| crystal | symmetry | functional | remark | theoretical band gap E_g [eV] | measured |
|---|---|---|---|---|---|
| NaInNpS4 | Imma | HSE06 hybrid DFT | - | 2.43 | - |
| VNpNaCl6 | P-31c | r2SCAN+U | - | 2.70 | - |
| HoNdCs2O4 | P-3m1 | HSE06 hybrid DFT | 4f levels left out | 4.18 | - |
| SrCaMgSbP | Cmc21 | r2SCAN+rVV10 | - | 1.20 | - |
| InCdCsBr4 | P2_1/m | r2SCAN+rVV10 | - | 2.99 | - |
| ordered NpBr1.5Cl1.5 | P-6 | HSE06 hybrid DFT | - | 3.68 | - |
| chromium tantalate | I4_1md | GW (G0W0 from r2SCAN) | - | 3.42 | CrTaO4 (alloy, P42/mnm): band gap = 2.82 eV (UV-vis diffuse reflectance) |
| Al2Ga6Ag | P-6m2 | r2SCAN meta-GGA | - | 0.00 | - |